At the MACE-MPA-0 (machine-learned potential) level, awaruite (FeNi₃) shows a lowest ω_opt(Γ) (< 0 if imaginary) of 194.8 cm⁻¹. According to DFT-PBE, kyanite (Al₂SiO₅) (No. 2) (+2% uniaxial strain along [001]) has a me* of 0.40 m₀. Experiment gives unstrained BN (F-43m) a volume of 5.91 Å³/atom (diffraction). At the DFT-PBE level, c-BN (-1.6% biaxial strain in the (001) plane) shows a V/N of 6 Å³/atom. At the PET-OMat-S (machine-learned potential) level, orthorhombic Ti₂Pb₄Sb₂O₁₃ (No. 44) (+1.5% biaxial strain in the (100) plane) shows a V/N of 14 Å³/atom.